Computed values

[MACE-MPA-0 (machine-learned potential)] MoGa in I4_1/amd, #141: volume = 15.1 Å³ per atom
[PBEsol] In2Al3N3P2 in R3m, +1.5% uniaxial strain along [0001]: volume = 15.9 Å³ per atom
[PET-OMAD-S+D3(BJ) (machine-learned potential)] C18H12 in C2/c, #15, at 1.5 GPa: volume = 8.2 Å³ per atom [experimental value: C18H12 (C2/c) at ambient pressure: volume 9.49 Å³/atom (125 K, diffraction)]
[PBEsol] TiCo2Ge in P42/mmc: volume = 12.2 Å³ per atom
[optB86b-vdW] Ru2RhAl4 in R-3m, #166: volume = 14.8 Å³ per atom
[PBEsol] Ag2InAsTe4 in I-4: volume = 33.0 Å³ per atom
[HSE06+D3] Sn2TiS4Se2 in P3m1, #156: volume = 23.2 Å³ per atom
[MACE-MPA-0 (machine-learned potential)] NaSrTiBiO6 in F-43m, #216: volume = 13.4 Å³ per atom